{"formula": "RbTlCuI3", "sg": "Cmcm", "xc": "r2SCAN+rVV10", "calculated lowest direct bandgap [eV]": 2.61, "calculated SOC-corrected band gap [eV]": 2.28}
{"formula": "C11H12N4O", "sg": "C2/c", "xc": "hybrid DFT (HSE06)", "calculated lowest direct bandgap [eV]": 4.08, "calculated SOC-corrected band gap [eV]": 4.07}
{"formula": "Ca2WO5", "sg": "P21/c", "xc": "hybrid DFT (HSE06)", "calculated lowest direct bandgap [eV]": 4.24, "calculated SOC-corrected band gap [eV]": 4.18, "calculated spin-orbit-corrected direct band-gap energy [eV]": 4.18}
{"formula": "Pa2O2Cl5", "sg": "Cmmm", "xc": "hybrid DFT (HSE06)", "calculated lowest direct bandgap [eV]": 0.65}
{"formula": "NpScBa2S6", "sg": "P21/c", "xc": "hybrid DFT (HSE06)", "calculated lowest direct bandgap [eV]": 1.60}
{"formula": "NiCuTl2F6", "sg": "P4/mmm", "xc": "hybrid DFT (HSE06)", "calculated lowest direct bandgap [eV]": 2.17, "calculated SOC-corrected band gap [eV]": 2.17}
{"formula": "AlCeRbS4", "sg": "P21/m", "xc": "hybrid DFT (HSE06)", "calculated lowest direct bandgap [eV]": 1.37, "calculated SOC-corrected band gap [eV]": 1.28}
{"formula": "CrVP2O8", "sg": "P1", "xc": "r2SCAN+U", "calculated lowest direct bandgap [eV]": 0.96}
{"formula": "Sc2BiSbO8", "sg": "Cmmm", "xc": "hybrid DFT (HSE06)", "calculated lowest direct bandgap [eV]": 2.15, "calculated SOC-corrected band gap [eV]": 2.19, "calculated spin-orbit-corrected direct band-gap energy [eV]": 2.19}
{"formula": "SnP3O9", "sg": "P-6c2", "xc": "hybrid DFT (HSE06)", "calculated lowest direct bandgap [eV]": 1.40, "calculated SOC-corrected band gap [eV]": 1.35}
{"formula": "Ga5I4Br", "sg": "I4", "xc": "r2SCAN+rVV10", "calculated lowest direct bandgap [eV]": 1.47, "calculated SOC-corrected band gap [eV]": 1.43}
{"formula": "CrSr2SbO6", "sg": "C2/m", "xc": "hybrid DFT (HSE06)", "calculated lowest direct bandgap [eV]": 3.41, "calculated SOC-corrected band gap [eV]": 3.40}
{"formula": "AgTiO(AsO4)", "sg": "C2/c", "xc": "hybrid DFT (HSE06)", "calculated lowest direct bandgap [eV]": 3.08, "calculated SOC-corrected band gap [eV]": 3.03}
{"formula": "YCmZr2O7", "sg": "Imma", "xc": "hybrid DFT (HSE06)", "calculated lowest direct bandgap [eV]": 4.34, "calculated SOC-corrected band gap [eV]": 3.75}
{"formula": "NaSrPS4", "sg": "P21/m", "xc": "hybrid DFT (HSE06)", "calculated lowest direct bandgap [eV]": 3.49, "calculated SOC-corrected band gap [eV]": 3.45}
{"formula": "K2BeC4O8", "sg": "Pnma", "xc": "hybrid DFT (HSE06)", "calculated lowest direct bandgap [eV]": 5.29, "calculated SOC-corrected band gap [eV]": 5.29}
{"formula": "BiTlNaRb", "sg": "R3m", "xc": "hybrid DFT (HSE06)", "calculated lowest direct bandgap [eV]": 1.11, "calculated SOC-corrected band gap [eV]": 0.07, "calculated spin-orbit-corrected direct band-gap energy [eV]": 0.34}
{"formula": "SrKP", "sg": "Pnma", "xc": "hybrid DFT (HSE06)", "calculated lowest direct bandgap [eV]": 2.03, "calculated SOC-corrected band gap [eV]": 1.96}
{"formula": "C19H12ClN3O", "sg": "P-1", "xc": "hybrid DFT (HSE06)", "calculated lowest direct bandgap [eV]": 3.06, "calculated SOC-corrected band gap [eV]": 2.78}
{"formula": "Pm2PrRb3O6", "sg": "C2/m", "xc": "hybrid DFT (HSE06)", "remark": "4f levels left out", "calculated lowest direct bandgap [eV]": 4.91}
{"formula": "Gd3La13O24", "sg": "P1", "xc": "hybrid DFT (HSE06)", "calculated lowest direct bandgap [eV]": 5.12}
{"formula": "C2H8Li2N10O3", "sg": "P-1", "xc": "r2SCAN+rVV10", "calculated lowest direct bandgap [eV]": 4.17}
{"formula": "Pu2URb2Se6", "sg": "C2/m", "xc": "r2SCAN+rVV10", "calculated lowest direct bandgap [eV]": 0.47, "calculated SOC-corrected band gap [eV]": 0.36}
{"formula": "OsC3O3Cl2", "sg": "C2/m", "xc": "hybrid DFT (HSE06)", "calculated lowest direct bandgap [eV]": 4.03, "calculated SOC-corrected band gap [eV]": 3.95, "calculated spin-orbit-corrected direct band-gap energy [eV]": 3.95}
{"formula": "C7H18N2O6", "sg": "P21", "xc": "hybrid DFT (HSE06)", "calculated lowest direct bandgap [eV]": 5.46, "calculated SOC-corrected band gap [eV]": 5.43}
{"formula": "C3H5N13O2", "sg": "C2/c", "xc": "r2SCAN+rVV10", "calculated lowest direct bandgap [eV]": 3.62}
{"formula": "GaAsO3", "sg": "R3m", "xc": "hybrid DFT (HSE06)", "calculated lowest direct bandgap [eV]": 5.34, "calculated SOC-corrected band gap [eV]": 4.42}
{"formula": "PtBaAsO6", "sg": "P312", "xc": "hybrid DFT (HSE06)", "calculated lowest direct bandgap [eV]": 0.97}
{"formula": "Au2RaF12", "sg": "P-4m2", "xc": "hybrid DFT (HSE06)", "calculated lowest direct bandgap [eV]": 4.03, "calculated SOC-corrected band gap [eV]": 3.95, "calculated spin-orbit-corrected direct band-gap energy [eV]": 3.95}
{"formula": "CaFe2Sb2(PO4)6", "sg": "R-3", "xc": "hybrid DFT (HSE06)", "calculated lowest direct bandgap [eV]": 4.45, "calculated SOC-corrected band gap [eV]": 4.42}
{"formula": "Ga2AgLiSe4", "sg": "I-4", "xc": "hybrid DFT (HSE06)", "calculated lowest direct bandgap [eV]": 2.31, "calculated SOC-corrected band gap [eV]": 2.25, "measured": "Li0.5Ag0.5GaSe2 (alloy, I-42d): band gap = 2.2 eV"}
{"formula": "CuSO4", "sg": "C2/c", "xc": "hybrid DFT (HSE06)", "calculated lowest direct bandgap [eV]": 4.27}